formula	space group	system	functional	remark	result	lab value
ordered SrGa<sub>0.5</sub>Al<sub>3.5</sub>	P-4m2	-	SevenNet-0 (machine-learned potential)	-	bulk elastic modulus 48 GPa	-
TiFeCoIn	F-43m	-	TPSS	-	density of states within about 0.2 eV of the Fermi energy 0.296 states/eV per atom; mean magnitude of the group velocity on the Fermi surface 1.948 10⁵ m/s	-
BaTlSe<sub>6</sub>I	P-6m2	-	WC	doubtful	density of states within about 0.2 eV of the Fermi energy 0.286 states/eV per atom	-
Co<sub>3</sub>Al	Fm-3m	-	SCAN	-	net magnetic moment μ 1.2 Bohr magnetons per atom	-
Ca<sub>2</sub>CuZn<sub>3</sub>	R-3m	-	r2SCAN	-	e-ph resistivity at 300 K (I ∥ ab) 15.47 uOhm cm; 300 K lattice-scattering resistivity along c 18.90 uOhm cm; electron-phonon coupling strength λ 0.446; electronic MFP λ<sub>e</sub> (T = 300 K) 7.417 nm	-
zinc blende ZnS	-	shear strain of +2.25% between the [110] and [001] directions	HISS	-	theoretical E<sub>g</sub> (direct) 3.859 eV; strain energy 1.620 meV per atom; τ 1.179 GPa	unstrained ZnS (β, F-43m): band gap = 3.54 eV (300 K)
Ir2RhCu	Pmm2	-	r2SCAN	-	electron-phonon coupling strength λ 0.351; electronic MFP λ<sub>e</sub> (T = 300 K) 5.874 nm	-
tricopper arsenide (Cu<sub>3</sub>As)	Pm-3m	-	SCAN	-	mean atomic volume 23 A^3/atom	Cu3As (P-3c1): volume = 13.48 Å³/atom (diffraction)
FeCoNi<sub>2</sub>	P4/mmm	(001)-plane biaxial strain: -1%	LDA	-	net magnetic moment μ 1.3 Bohr magnetons per atom	-
Ti<sub>4</sub>Al<sub>3</sub>	P6/mmm	shear strain of +3% between the [1-100] and [0001] directions	EAM (force field)	doubtful: it relaxed to a cell whose proportions differ from the given one's by over 8%; without LO-TO splitting	highest Γ-point phonon frequency 409 cm^-1	-
Ag<sub>2</sub>PbBr<sub>4</sub>	C2/m	(010)-plane biaxial strain: +0.75%	PBEsol	-	maximum first-shell bond length around lead 3.028 angstrom; ε<sub>⊥</sub> (normal to the (010) plane) -0.692 %	-
TaV<sub>2</sub>N	C2/m	-	LDA	doubtful: it includes the strain energy of another functional's geometry	enthalpy of formation -0.9 eV atom⁻¹	-
TlCdFBr2	P21/m	+1% biaxial strain in the (001) plane, other dimensions held	HSE06	-	theoretical E<sub>g</sub> (direct) 4.260 eV	-
In3Al4P4As3	R3m	at 4 GPa	HSE06	-	relative change in volume ΔV/V<sub>0</sub> -4.737 %	-
MgCdSTe	R3m	(0001)-plane biaxial strain: +1%	DD-r²SCANH	-	theoretical E<sub>g</sub> (direct) 2.118 eV	-
Cd<sub>2</sub>Zn<sub>2</sub>S<sub>3</sub>Te	P3m1	-	PET-OMAD-S (machine-learned potential)	-	polycrystalline shear modulus in the Voigt-Reuss-Hill approximation 18.41 GPa; Young's modulus (Voigt–Reuss–Hill average) 49.82 GPa; elastic stiffness constant C<sub>11</sub> 76.32 GPa; elastic stiffness constant C<sub>12</sub> 43.95 GPa; elastic stiffness constant C<sub>13</sub> 40.03 GPa; elastic stiffness constant C<sub>33</sub> 114.9 GPa	-
Sr<sub>2</sub>CuO<sub>2</sub>Cl	R-3m	-	PET-MAD-S 1.6+D3(BJ) (machine-learned potential)	-	lowest ω<sub>opt</sub>(Γ) (< 0 if imaginary) 59.52 cm^-1; lattice thermal conductivity at 300 K, averaged over x, y and z 5.051 W m-1 K-1; κ<sub>lat</sub> ⊥ c at 300 K 5.477 W m-1 K-1; lattice thermal conductivity κ<sub>L</sub> along c at 300 K 4.198 W m-1 K-1; direction-averaged lattice contribution to the thermal conductivity at 300 K with every element isotopically pure 5.102 W m-1 K-1	-
MoPt2Cu	P4/mmm	-	PET-OMat-S (machine-learned potential)	-	bulk elastic modulus 208 GPa	-
Fr2MoCuI6	Fm-3m	at 0.5 GPa	HSE06	not the ground state	largest local magnetic moment (spin contribution) 2.602 μ_B	-
Mg5HgO6	C2/m	-	PBEsol+D3(BJ)	-	enthalpy of formation -2.4 eV atom⁻¹	-
Ni3AgN	Pm-3m, No. 221	(001) plane strained biaxially by +3%, remaining dimensions unchanged	TM	-	density of states within about 0.2 eV of the Fermi energy 0.926 states/eV per atom; electron spin polarization in an energy window around E<sub>F</sub> -34.41 %; largest local magnetic moment (spin contribution) 0.306 μ_B; strain energy 26.68 meV per atom; mean in-plane stress σ<sub>∥</sub> (positive = tensile) 12.25 GPa	-
TaWTi	Amm2	-	SG4	-	density of states within about 0.2 eV of the Fermi energy 1.161 states/eV per atom	-
RbNaCdSnS4	I-4	-	PBEsol	-	bulk elastic modulus 27 GPa	-
Ta<sub>3</sub>ZrC<sub>4</sub>	P-6m2	-	rSCAN	-	density of states within about 0.2 eV of the Fermi energy 0.390 states/eV per atom	-